DFT results

According to DFT-PBEsol, Ir2Nb (P6/mmm, hexagonal) (remark: doubtful) has an elastic tensor component C33 of 480.1 GPa.

At the DFT-r2SCAN level, Al2W3Ta2 (R-3m, rhombohedral) shows an elastic tensor component C33 of 461.8 GPa, an elastic tensor component C44 of 24.45 GPa, a VRH Poisson's ratio of 0.403, a v_L (polycrystal) of 4.404 km/s, an aggregate shear-wave velocity V_S of 1.777 km/s and a Debye temperature from elastic constants of 236.7 K.

At the DFT-r2SCAN level, PbTe2 (I4/mcm, tetragonal) shows an elastic tensor component C33 of 54.73 GPa, an elastic tensor component C44 of 19.86 GPa, a VRH Poisson's ratio of 0.329, a v_L (polycrystal) of 2.852 km/s, an aggregate shear-wave velocity V_S of 1.440 km/s and a Debye temperature from elastic constants of 149.0 K.

According to DFT-HSE06, Ti6Ge2Pt (P-62m) has an elastic tensor component C33 of 174.3 GPa, an elastic tensor component C44 of 98.12 GPa, a VRH Poisson's ratio of 0.294, a v_L (polycrystal) of 5.908 km/s, an aggregate shear-wave velocity V_S of 3.193 km/s and a Debye temperature from elastic constants of 418.9 K.

According to DFT-HSE06, KHCl2 (R-3m, rhombohedral) has an elastic tensor component C33 of 23.64 GPa, an elastic tensor component C44 of 1.35 GPa, a VRH Poisson's ratio of 0.405, a v_L (polycrystal) of 3.142 km/s, an aggregate shear-wave velocity V_S of 1.254 km/s and a Debye temperature from elastic constants of 133.9 K.

According to GFN1-xTB (tight binding), W2SSe3 (P3m1, trigonal) has an elastic tensor component C33 of 77.17 GPa, an elastic tensor component C44 of 16.85 GPa and a VRH Poisson's ratio of 0.214.

According to DFT-PBEsol, PbGe3 (P-4m2) has an elastic tensor component C33 of 78.51 GPa, an elastic tensor component C44 of 37.11 GPa, a VRH Poisson's ratio of 0.269, a v_L (polycrystal) of 3.708 km/s, an aggregate shear-wave velocity V_S of 2.085 km/s and a Debye temperature from elastic constants of 230.3 K.

According to DFT-PBEsol, ZnAu3Y4 (P4/mmm, tetragonal) has an elastic tensor component C33 of 126.7 GPa, an elastic tensor component C44 of 39.53 GPa, a VRH Poisson's ratio of 0.322, a v_L (polycrystal) of 3.758 km/s, an aggregate shear-wave velocity V_S of 1.925 km/s and a Debye temperature from elastic constants of 228.4 K.

According to DFT-PBEsol, Y2CF2 (P-3m1, trigonal) has an elastic tensor component C33 of 157.1 GPa, an elastic tensor component C44 of 84.92 GPa, a VRH Poisson's ratio of 0.250, a v_L (polycrystal) of 6.425 km/s, an aggregate shear-wave velocity V_S of 3.709 km/s and a Debye temperature from elastic constants of 503.8 K.

At the PBEsol0 level, In4CsI5 (R-3m, rhombohedral) shows an elastic tensor component C33 of 19.24 GPa, an elastic tensor component C44 of 12.71 GPa, a VRH Poisson's ratio of 0.328, a v_L (polycrystal) of 2.252 km/s, an aggregate shear-wave velocity V_S of 1.139 km/s and a Debye temperature from elastic constants of 108.2 K.

According to DFT-PBEsol, TiV2N (P4/nmm) (on the lattice of ZrV2N) has an elastic tensor component C33 of 297.6 GPa, an elastic tensor component C44 of 35.92 GPa, a VRH Poisson's ratio of 0.312, a v_L (polycrystal) of 6.311 km/s, an aggregate shear-wave velocity V_S of 3.301 km/s and a Debye temperature from elastic constants of 470.7 K.

According to DFT-PBEsol, RhPbBaGe2 (I4mm, tetragonal) has an elastic tensor component C33 of 126.7 GPa, an elastic tensor component C44 of 32.01 GPa, a VRH Poisson's ratio of 0.296, a v_L (polycrystal) of 3.878 km/s, an aggregate shear-wave velocity V_S of 2.088 km/s and a Debye temperature from elastic constants of 243.6 K.

At the DFT-r2SCAN level, AlNiAg2Sc4 (R-3m, rhombohedral) shows an elastic tensor component C33 of 170.3 GPa, an elastic tensor component C44 of 34.39 GPa, a VRH Poisson's ratio of 0.332, a v_L (polycrystal) of 5.114 km/s, an aggregate shear-wave velocity V_S of 2.562 km/s and a Debye temperature from elastic constants of 322.0 K.

At the DFT-PBEsol level, WTa5Ti2 (P-4m2) shows an elastic tensor component C33 of 293.4 GPa, an elastic tensor component C44 of 47.33 GPa, a VRH Poisson's ratio of 0.368, a v_L (polycrystal) of 4.410 km/s, an aggregate shear-wave velocity V_S of 2.017 km/s and a Debye temperature from elastic constants of 261.7 K.

At the DFT-HSE06 level, Zr4NbC4 (I4/m) shows an elastic tensor component C33 of 349.6 GPa, an elastic tensor component C44 of 108.3 GPa, a VRH Poisson's ratio of 0.244, a v_L (polycrystal) of 7.458 km/s, an aggregate shear-wave velocity V_S of 4.340 km/s and a Debye temperature from elastic constants of 596.1 K.

At the DFT-r2SCAN level, MgCdSe2 (P-3m1) shows an elastic tensor component C33 of 136.1 GPa, an elastic tensor component C44 of 14.11 GPa, a VRH Poisson's ratio of 0.347, a v_L (polycrystal) of 4.192 km/s, an aggregate shear-wave velocity V_S of 2.030 km/s and a Debye temperature from elastic constants of 242.6 K.

At the optB88-vdW level, MoSTe (P63mc) shows an elastic tensor component C33 of 57.08 GPa, an elastic tensor component C44 of 15.31 GPa and a VRH Poisson's ratio of 0.238.

At the vdW-DF-cx level, CsK2I3 (P-3m1) shows an elastic tensor component C33 of 15.33 GPa, an elastic tensor component C44 of 10.67 GPa, a VRH Poisson's ratio of 0.296, a v_L (polycrystal) of 2.349 km/s, an aggregate shear-wave velocity V_S of 1.264 km/s and a Debye temperature from elastic constants of 115.8 K.

At the rVV10 level, TaHfSe3Te (P3m1, trigonal) shows an elastic tensor component C33 of 47.93 GPa, an elastic tensor component C44 of 13.23 GPa and a VRH Poisson's ratio of 0.236.

At the DFT-PBEsol level, La5BaS8 (I-4, tetragonal) shows an elastic tensor component C33 of 143.4 GPa, an elastic tensor component C44 of 36.44 GPa, a VRH Poisson's ratio of 0.285, a v_L (polycrystal) of 4.849 km/s, an aggregate shear-wave velocity V_S of 2.659 km/s and a Debye temperature from elastic constants of 307.9 K.

At the DFT-PBEsol level, AlHf2O (P6_3/mmc, hexagonal) shows an elastic tensor component C33 of 236.4 GPa, an elastic tensor component C44 of 103.5 GPa, a VRH Poisson's ratio of 0.265, a v_L (polycrystal) of 5.045 km/s, an aggregate shear-wave velocity V_S of 2.853 km/s and a Debye temperature from elastic constants of 381.6 K.

According to DFT-PBEsol, Al3B3Sb4As2 (P3m1, trigonal) has an elastic tensor component C33 of 177.4 GPa, an elastic tensor component C44 of 29.17 GPa, a VRH Poisson's ratio of 0.276, a H_V (empirical estimate) of 5.769 GPa, a v_L (polycrystal) of 5.049 km/s and an aggregate shear-wave velocity V_S of 2.810 km/s.

According to DFT-r2SCAN, Mg2SrSb2O8 (P-3, trigonal) has an elastic tensor component C33 of 99.09 GPa, an elastic tensor component C44 of 12.86 GPa, a VRH Poisson's ratio of 0.378, a v_L (polycrystal) of 5.071 km/s, an aggregate shear-wave velocity V_S of 2.250 km/s and a Debye temperature from elastic constants of 292.6 K.

According to DFT-r2SCAN, Ga4B3N7 (R3m, rhombohedral) has an elastic tensor component C33 of 640.5 GPa, an elastic tensor component C44 of 115.2 GPa, a VRH Poisson's ratio of 0.330, a H_V (empirical estimate) of 13.87 GPa, a v_L (polycrystal) of 8.207 km/s and an aggregate shear-wave velocity V_S of 4.130 km/s.

According to DFT-PBEsol, Sr2Zn2GeSn (P-6m2) has an elastic tensor component C33 of 52.02 GPa, an elastic tensor component C44 of 31.81 GPa, a VRH Poisson's ratio of 0.210, a v_L (polycrystal) of 4.092 km/s, an aggregate shear-wave velocity V_S of 2.480 km/s and a Debye temperature from elastic constants of 277.0 K.

According to BEEF-vdW, AgSc2CSn (P4/mmm, tetragonal) (in the unit cell of MgSc2CSn) has an elastic tensor component C33 of 174.3 GPa, an elastic tensor component C44 of 44.88 GPa, a VRH Poisson's ratio of 0.261, a v_L (polycrystal) of 5.265 km/s, an aggregate shear-wave velocity V_S of 2.994 km/s and a Debye temperature from elastic constants of 376.0 K.

According to DFT-PBEsol, PdNiSi (P4/nmm) has an elastic tensor component C33 of 367.3 GPa, an elastic tensor component C44 of 84.26 GPa, a VRH Poisson's ratio of 0.335, a v_L (polycrystal) of 6.020 km/s, an aggregate shear-wave velocity V_S of 3.000 km/s and a Debye temperature from elastic constants of 432.8 K.

According to DFT-PBEsol, Co2Sc4Li (R-3m, rhombohedral) (in the unit cell of LiSc4Ir2) has an elastic tensor component C33 of 68.31 GPa, an elastic tensor component C44 of 33.84 GPa, a VRH Poisson's ratio of 0.399, a v_L (polycrystal) of 4.499 km/s, an aggregate shear-wave velocity V_S of 1.843 km/s and a Debye temperature from elastic constants of 234.4 K.

At the DFT-r2SCAN level, rutile GeO2 (P42/mnm) shows an elastic tensor component C33 of 577.5 GPa, an elastic tensor component C44 of 159.1 GPa, a VRH Poisson's ratio of 0.252, a v_L (polycrystal) of 8.592 km/s, an aggregate shear-wave velocity V_S of 4.951 km/s and a Debye temperature from elastic constants of 777.0 K. Measurements on it find a C33 of 599.4 GPa (single crystal, ultrasonics), a C44 of 161.5 GPa (rutile structure, 298 K), a Poisson's ratio of 0.26 (tetragonal), a longitudinal speed of sound of 8.56 km/s (rutile, 293 K, Hill average of single-crystal elastic constants, ultrasonic pulse), a transverse speed of sound of 4.9 km/s (rutile, 298 K) and a Debye temperature of 870 K (tetragonal).

At the DFT-r2SCAN level, AlTlRh4Sc2 (P4/mmm, tetragonal) shows an elastic tensor component C33 of 238.8 GPa, an elastic tensor component C44 of 91.57 GPa, a VRH Poisson's ratio of 0.296, a v_L (polycrystal) of 5.343 km/s, an aggregate shear-wave velocity V_S of 2.874 km/s and a Debye temperature from elastic constants of 380.9 K.

According to DFT-PBEsol, Pt12LaB6 (R-3m, rhombohedral) has an elastic tensor component C33 of 296.1 GPa, an elastic tensor component C44 of 68.13 GPa, a VRH Poisson's ratio of 0.336, a v_L (polycrystal) of 3.870 km/s, an aggregate shear-wave velocity V_S of 1.923 km/s and a Debye temperature from elastic constants of 268.2 K.

At the DFT-PBEsol level, CdAl2Te4 (P-42m) (on the lattice of ZnAl2Te4) shows an elastic tensor component C33 of 55.65 GPa, an elastic tensor component C44 of 22.64 GPa, a VRH Poisson's ratio of 0.322, a v_L (polycrystal) of 3.575 km/s, an aggregate shear-wave velocity V_S of 1.832 km/s and a Debye temperature from elastic constants of 197.0 K.